Calculations on the (110) surface of Sc4NbCo5 (P4/mmm) (8.7 Å film) with HSE06 (remark: doubtful: it includes the strain energy of another functional's geometry) yield a γ_surf of 1.9 J/m^2. Calculations on a selenium substitutional on arsenic (Se_As) (site 3 of 3) in Ga5AlAs3Sb3 (Cm, no. 8) (1-in-9 replacement) with PBEsol yield a substitutional energy of 0.2 eV. With vdW-DF3-opt1, we obtain for a neutral Nb-on-Ti antisite in TiNb2Pt (P42/mmc) (32-atom cell, from the pure elements) (remark: doubtful: it includes the strain energy of another functional's geometry) an E_form of 0.3 eV. With PBEsol, we obtain for neutral palladium on the gallium site (Pd_Ga) in SrPdZnGa (R3m, no. 160) (supercell size: 32 atoms, reference: pure elements) an E_form of -0.1 eV. Calculations on a zirconium substitutional on molybdenum (Zr_Mo) (site 2 of 2) in beta′-molybdic anhydride (P2_1/c, no. 14) (1-in-8 replacement) with r2SCAN yield a total spin moment per cell of 2 μ_B and a highest spin moment of any atom of 0.744 μ_B. With r²SCAN+D3(BJ), we obtain for a silicon substitutional on carbon (Si_C) (next to 3 Hf and 3 Zr) in Hf3ZrC2N2 (R3m, no. 160) (1-in-8 replacement) a substitutional energy of 4.2 eV. Calculations on SrCuTaS4(100) (P2_1/m, no. 11) (d_slab = 11.1 Å) with PBEsol yield an electron affinity χ of 5.1 eV. With HSE06, we obtain for an indium substitutional on germanium (In_Ge) in Ga2Ge2O7 (P2_1/c, no. 14) (1-in-8 replacement) a unit-cell edge length a of 5.037 Å, a b of 9.878 Å, a cell length c of 5.592 Å, a mean distance between the dopant and its 4 nearest neighbours of 2.032 Å and a change in average atomic volume of 2.136 %. With r²SCAN+D3(BJ), we obtain for Zr4ZnInC2(11-20) (P-6m2, no. 187) (d_slab = 5.0 Å) a γ_surf of 2.2 J/m^2. With r2SCAN, we obtain for scandium monoselenide (Cmcm, no. 63) an average volume per atom of 20 Å^3/atom. In experiments on ScSe (Fm-3m), the volume is 20.09 Å³/atom (diffraction). With r2SCAN, we obtain for a gold substitutional on nickel (Au_Ni) in Co4NiAg3 (Pmm2, no. 25) (1-in-4 replacement) a near-Fermi-level density of states (DOS, window half-width ≈ 0.4 eV) of 0.705 states/eV per atom, a degree of spin polarisation around EF of -60.08 %, a total spin moment per cell of 32.15 μ_B and a highest spin moment of any atom of 2.049 μ_B. Calculations on neutral copper on the yttrium site (Cu_Y) in Mg3Y3CuSi2 (P-62m, no. 189) (supercell size: 27 atoms, reference: pure elements) with AM05 (remark: doubtful: it includes the strain energy of another functional's geometry) yield an E_form of 3.1 eV. With LDA, we obtain for orthorhombic bismuth chromite (remark: not the ground state) a computed largest gap near EF of 0.621 eV and a computed HOMO-LUMO gap of 0.621 eV. Experimentally, BiCrO3 (C2/c) has a band gap of 2.7 eV (approximate value). Calculations on a neutral calcium vacancy (V_Ca) in calcium diiodide (R-3m, no. 166) (simulation box of 36 atoms) with rVV10 (remark: doubtful: the moment doesn't fit the electron count, so bands are partly filled on this k-mesh) yield a total spin moment per cell of 1.75 μ_B and a highest spin moment of any atom of 0.205 μ_B. Calculations on a chlorine substitutional on sulfur (Cl_S) (4-fold site) in BaCo2S3 (Cmcm, no. 63) (1-in-12 replacement) with HSE06 (remark: doubtful: the cells may be in different spin or electronic states, so their differences needn't come from the stated change) yield a near-Fermi-level density of states (DOS, window half-width ≈ 0.4 eV) of 0.027 states/eV per atom, a degree of spin polarisation around EF of 22.07 %, a total spin moment per cell of 17 μ_B and a highest spin moment of any atom of 2.363 μ_B. Calculations on a slab model of the (11-20) surface of Mn3N (~8 Å thick, outermost Mn replaced by Ni) with PBEsol (remark: doubtful) yield a near-Fermi-level density of states (DOS, window half-width ≈ 0.2 eV) of 0.942 states/eV per atom, a degree of spin polarisation around EF of -2.52 % and a highest spin moment of any atom of 1.222 μ_B. With PBEsol, we obtain for SrSiAs2 (I-42d, no. 122) a bulk modulus of 49 GPa. Calculations on Sr2Ca4SeTe5 (C2/m, no. 12) with PET-MAD-S 1.6+D3(BJ) (machine-learned potential) yield a formation energy of -2.1 eV/atom. With rev-vdW-DF2, we obtain for Sr6LiMgIn4 (C2/m, no. 12) (remark: doubtful: it includes the strain energy of another functional's geometry) an enthalpy of mixing ΔH_mix from the Cmmm end members Sr3MgIn2 and Sr3LiIn2 of -1.533 meV/atom. With PBEsol, we obtain for BaLaNO(010) (Pca2_1, no. 29) (d_slab = 8.6 Å) an ionization potential (IP) of 1.7 eV. With r²SCAN+D3(BJ), we obtain for In3GaSe4 (R3m, no. 160) a unit-cell edge length a of 3.953 Å and a cell length c of 50.14 Å. Calculations on a tungsten substitutional on tin (W_Sn) in RuSn2 (I4/mcm, no. 140) (6.25% W substitution) with r2SCAN yield a near-Fermi-level density of states (DOS, window half-width ≈ 0.4 eV) of 0.548 states/eV per atom. With r²SCAN-L, we obtain for PtPd8Sn2 (Immm, no. 71) (remark: doubtful: it includes the strain energy of another functional's geometry) a formation energy of -0.3 eV/atom. With r2SCAN, we obtain for LaLu2AlO6 (Pmn2_1, no. 31) an average volume per atom of 13 Å^3/atom.